Q: What does N12-SX give for monoclinic Pb₂CdSn₃S₆ (space group C2/m)?
A: The calculated minimum direct band gap is 0.905 eV and the median of the energy distribution of optical transitions is 3.172 eV.

Task: estimate the SCAN result for orthorhombic BaCa₂Cd (space group Cmcm).
Answer: density of states N(E) averaged over approximately EF ± 0.2 eV 1.131 states/eV per atom

Task: estimate the DFT-r2SCAN result for rhombohedral Na₄HgP₂ (space group R3̄m) (+1.5% uniaxial strain parallel to [0001]).
Answer: volume per atom 26.2 A^3/atom
In the lab, unstrained Na4HgP2 (R-3m) shows a volume of 26.32 Å³/atom (diffraction).

Q: What does DFT-r2SCAN give for tetragonal CdCuZn₂Se₄ (space group I4̄2m) (same cell size and shape as MgCuZn₂Se₄)?
A: The density of states N(E) averaged over approximately EF ± 0.2 eV is 0.579 states/eV per atom.

Task: estimate the PBEsol+DMFT result for Al2Ru (space group P4/mmm).
Answer: maximum long-time d-shell magnetic moment in the paramagnetic phase 0.052 Bohr magnetons, maximum equal-time d-shell moment 1.366 Bohr magnetons and mass enhancement m*/m 1.076

Q: What does SevenNet-l3i5 (machine-learned potential) give for monoclinic La₂ScInO₆ (space group C2/m)?
A: The volume per atom is 14.1 A^3/atom.

Q: What does HSEsol give for tetragonal GdNiO₂ (space group P4/mmm)?
A: The maximum spin magnetic moment on a single atom is 6.972 Bohr magnetons.

Q: What does DFT (LDA) give for hexagonal YTe (space group P6̄m2)?
A: The density of states N(E) averaged over approximately EF ± 0.2 eV is 1.321 states/eV per atom and the mean magnitude of the group velocity on the Fermi surface is 2.698 10⁵ m/s.

Task: estimate the rev-vdW-DF2 result for trigonal Sn₂ZrS₄Te₂ (space group P3̄m1) (-1.5% uniaxial strain parallel to [112̄0]).
Answer: volume per atom 25.5 A^3/atom

Q: What does HSE06@PBE give for trigonal CaCdZn₂O₄ (space group P3m1)?
A: The calculated minimum direct band gap is 2.268 eV.

Task: estimate the r2SCAN-L result for orthorhombic VSe₅ (space group Cmcm) (magnetic ordering: ferromagnetic) (remark: doubtful).
Answer: density of states N(E) averaged over approximately EF ± 0.4 eV 0.181 states/eV per atom

Task: estimate the DFT-PBEsol result for tetragonal NbRu₅NiAl₅ (space group I4̄m2).
Answer: density of states N(E) averaged over approximately EF ± 0.4 eV 0.472 states/eV per atom, shear modulus (VRH average) 112.8 GPa, E_VRH 288.8 GPa, C11 373.6 GPa, C12 127.7 GPa and C13 151.4 GPa

Task: estimate the DFT-r2SCAN result for monoclinic Sr₅N₂Se₂ (space group C2/m).
Answer: volume per atom 26.6 A^3/atom

Q: What does DFT-PBEsol give for cubic HfRuRhIn (space group P4̄3m) (under biaxial strain of +1.5% in the (111) plane)?
A: The volume per atom is 16.5 A^3/atom.

Q: What does TM give for rhombohedral LaInS₂ (space group R3̄m) (at 0.5 GPa)?
A: The average electron effective mass is 1.08 m₀.

Task: estimate the DFT-PBEsol result for tetragonal BaYFeNiO₅ (space group P4mm) (remark: doubtful).
Answer: density of states N(E) averaged over approximately EF ± 0.2 eV 0.496 states/eV per atom, spin polarization around the Fermi energy -31.97 % and maximum spin magnetic moment on a single atom 3.115 Bohr magnetons

Task: estimate the DFT-r2SCAN result for rhombohedral In₄Pb₃ (space group R3̄m) (same cell size and shape as In₄Sn₃).
Answer: density of states N(E) averaged over approximately EF ± 0.2 eV 0.538 states/eV per atom

Task: estimate the DFT (LDA) result for monoclinic Ti₄CoNiAl₅ (space group Pm) (-3% equibiaxial strain in (010), other strain components zero).
Answer: density of states N(E) averaged over approximately EF ± 0.4 eV 0.591 states/eV per atom

Q: What does EAM (force field) give for Au3Al5 (space group Pmmm) (remark: doubtful: the cell is unstable against strain in DFT)?
A: The shear modulus (VRH average) is 23.16 GPa, the E_VRH is 64.39 GPa, the νH is 0.390, the vL (polycrystal) is 3.796 km/s, the polycrystalline transverse sound velocity is 1.612 km/s and the elastic Debye temperature θD is 211.4 K.

Task: estimate the rigid-ion Morse (force field) result for monoclinic BaSr₂O₃ (space group C2/c).
Answer: polycrystalline transverse sound velocity 2.576 km/s and elastic Debye temperature θD 324.3 K

Task: estimate the AM05 result for orthorhombic Ag₃PSe₄ (space group Pmn2₁).
Answer: formation energy -0.03 eV atom⁻¹

Q: What does PET-OMat-S (machine-learned potential) give for tetragonal Fe₇Si (space group I4/mmm)?
A: The lowest zone-centre optic mode frequency (negative when imaginary) is 168.6 cm-1.

Q: What does DFT-r2SCAN give for K4NaLiB2P4 (space group Cm) (at 3 GPa)?
A: The maximum first-shell B–neighbour separation r_max is 1.757 Å and the relative change in volume ΔV/V0 is -9.840 %.

Task: estimate the HSE06+D3(BJ) result for C20H12Br2N4O4 (space group Cc).
Answer: calculated minimum direct band gap 2.296 eV

Task: estimate the DFT-PBEsol result for orthorhombic RuIrO₄ (space group Pmn2₁) (under biaxial strain of +1.2% in the (001) plane).
Answer: volume per atom 10.5 A^3/atom

Task: estimate the HSE06+D3 result for monoclinic AlGa₃S₄I₄ (space group Cm).
Answer: unit-cell parameter a 10.44 Å, unit cell dimension b 7.629 Å, lattice parameter c 9.168 Å, crystallographic density Dx 3.968 g/cm3, mean NN distance 2.357 Å and β angle of the conventional unit cell 90.21 degrees

Q: What does DFT-r2SCAN give for triclinic In₂GaAl₂BAs₆ (space group P1) (Cm ordering, 30% unlike pairs)?
A: The unit-cell parameter a is 3.997 Å, the unit cell dimension b is 7.003 Å, the lattice parameter c is 10.53 Å, the crystallographic density Dx is 4.929 g/cm3 and the mean NN distance is 2.369 Å.

Q: What does DFT-HSE06 give for tetragonal Cs₃Au₂Cl₃IBr (space group I4̄m2)?
A: The volume per atom is 39.0 A^3/atom.

Task: estimate the DFT-r2SCAN result for Mo2Ga2C (space group P63/mmc) (-0.8% uniaxial strain along [0001]).
Answer: unit-cell parameter a 3.060 Å, lattice parameter c 17.83 Å, crystallographic density Dx 7.888 g/cm3, mean NN distance 2.243 Å, minimum first-shell coordination distance d_min of C 2.114 Å and maximum first-shell C–neighbour separation r_max 2.114 Å
Experiment gives unstrained Mo2Ga2C (P63/mmc) a = 3.031, c = 18.11 Å.

Task: estimate the HSE06+D3 result for hexachlorobenzene (C₆Cl₆) (under biaxial strain of +0.5% in the (100) plane).
Answer: volume per atom 20.2 A^3/atom

Task: estimate the vdW-DF result for cinnabar (HgS) (space group P3₂21) (sheared by +1.5% between the [11̄00] and [112̄0] axes).
Answer: calculated minimum direct band gap 0.717 eV
As measured, unstrained HgS (P3221) has a band gap of 2.0 eV.

Task: estimate the DFT (LDA) result for tetragonal TeSe₂ (space group P4₁2₁2).
Answer: calculated minimum direct band gap 0.622 eV